First-principles data

ordered Si0.5Ge2.5N4 (Pm, No. 6) ((001)-plane biaxial strain: +1.6%) was studied in PBE+D3, where its computed energy band gap equals 2.4 eV.
Ag3Co (Imm2, No. 44) was studied in GGA-PBEsol, where its formation energy from the elements equals 0.3 eV atom⁻¹.
Sr3Hf2SnO9 (P4/mmm, No. 123) (under +5.4% shear between [110] and [001]) was studied in GGA-PBE, where its CBM effective mass equals 0.42 m_0.
Within rVV10, Au2Bi2PNCl2 (R3m, No. 160) (under an applied pressure of 4.5 GPa) is found to have a computed energy band gap of 0.0 eV.
Na3H6TaO7 (R3, No. 146) ((0001)-plane biaxial strain: +2.4%) was studied in PET-MAD-S 1.6+D3(BJ) (machine-learned potential), where its V/N equals 10 Å^3/atom.
BaMnPBi (I4/mmm, No. 139) (-3% axial strain in the [001] direction) was studied in GGA-PBE (remark: not the ground state), where its magnetization M equals 0.9 μB per atom.
zinc-blende GaN (F-43m, No. 216) (+0.75% axial strain in the [001] direction) was studied in Tersoff (force field), where its E(ε) − E(0) equals 0.324 meV atom⁻¹ and its axial stress under uniaxial loading (tensile positive) equals 1.223 GPa.
Within GGA-PBEsol, rock-salt HfN (Fm-3m, No. 225) is found to have a D(E) averaged from about 0.2 eV below to about 0.2 eV above EF of 0.309 states/eV per atom and an average Fermi velocity of 10.83 10⁵ m/s.
Li2NiIn (F-43m) (-1.2% biaxial strain in the (111) plane) was studied in GGA-PBEsol, where its D(E) averaged from about 0.2 eV below to about 0.2 eV above EF equals 0.453 states/eV per atom, its average Fermi velocity equals 6.923 10⁵ m/s, its E(ε) − E(0) equals 2.108 meV atom⁻¹ and its average in-plane stress (tensile positive) equals -1.798 GPa.
Within r2SCAN+D3(BJ), Hf2ZrTiO8 (I-4) (+2.4% biaxial strain in the (100) plane) is found to have a hole eff. mass (directional harmonic avg.) of 2.036 m_0, an E(ε) − E(0) of 10.20 meV atom⁻¹ and an average in-plane stress (tensile positive) of 6.561 GPa.
Within r²SCAN, PdPb2 (I4/mcm) (+0.5% biaxial strain in the (001) plane) is found to have a lattice constant a of 6.979 Å, a unit-cell edge length c of 5.869 Å, a crystallographic density Dx of 12.10 g/cm³, a mean NN distance of 2.976 Å, a shortest center-to-vertex distance in the Pd coordination polyhedron of 2.934 Å and a maximum first-shell Pd–neighbour separation r_max of 2.996 Å. In experiments on unstrained PdPb2 (I4/mcm), a = 6.865, c = 5.844 Å (diffraction).
Within LDA (VWN), cubic CsPbBr3 (Pm-3m) is found to have a hole eff. mass (directional harmonic avg.) of 0.170 m_0. In the lab, CsPbBr3 (Pnma) shows a hole mass of 0.26 m_e (angle-resolved photoelectron spectroscopy).
AlCu (R-3m, No. 166) was studied in GGA-PBEsol, where its lattice constant a equals 2.748 Å, its unit-cell edge length c equals 12.22 Å, its crystallographic density Dx equals 5.643 g/cm³ and its mean NN distance equals 2.582 Å. Measurements on AlCu (η, C2/m) find a density of 5.31 g/cm³.
cubic BaTiO3 (Pm-3m, No. 221) (-1.6% axial strain in the [110] direction) was studied in rigid-ion Morse (force field), where its E(ε) − E(0) equals 2.472 meV atom⁻¹ and its axial stress under uniaxial loading (tensile positive) equals -3.907 GPa.
LuGaGe (P-6m2, No. 187) was studied in r²SCAN, where its D(E) averaged from about 0.2 eV below to about 0.2 eV above EF equals 0.273 states/eV per atom and its average Fermi velocity equals 6.411 10⁵ m/s.
ordered ZnSe0.25Te0.75 (P4mm, No. 99) was studied in MACE-MPA-0 (machine-learned potential) (remark: doubtful: it includes the strain energy of another functional's geometry), where its formation energy from the elements equals -0.4 eV atom⁻¹.
InF3 (Pm-3m, No. 221) was studied in GGA-PBE, where its V/N equals 18 Å^3/atom. As measured, InF3 (R-3c) has a volume of 15.19 Å³/atom (diffraction).
NaCl-type MgTe (relaxed from P3121) was studied in LDA, where its formation energy from the elements equals -0.9 eV atom⁻¹. Experimentally, MgTe (phase not stated) has a formation enthalpy of -50 kcal/mol (298 K).
Pd was studied in MEAM (force field), where its θD^el equals 279.3 K. When Pd (Fm-3m) is measured, the Debye temperature is 273 K (bulk value, not surface).
Within GGA-PBE, CrV4TaO12 (Cmmm, No. 65) is found to have a magnetization M of 0.4 μB per atom.
Ga3AlN3P (P3m1) was studied in PET-MAD-S 1.6 (machine-learned potential), where its elastic stiffness constant C44 equals 67.50 GPa.
Within GGA-PBE, ordered AlAs0.5Sb0.5 (P3m1, No. 156) is found to have a formation energy from the elements of -0.3 eV atom⁻¹.
La3Hg (P63/mmc) was studied in GGA-PBEsol, where its D(E) averaged from about 0.2 eV below to about 0.2 eV above EF equals 1.301 states/eV per atom.
Within GGA-PBE, WCS (C2/m, No. 12) (under an applied pressure of 5 GPa) is found to have a D(E) averaged from about 0.2 eV below to about 0.2 eV above EF of 0.402 states/eV per atom.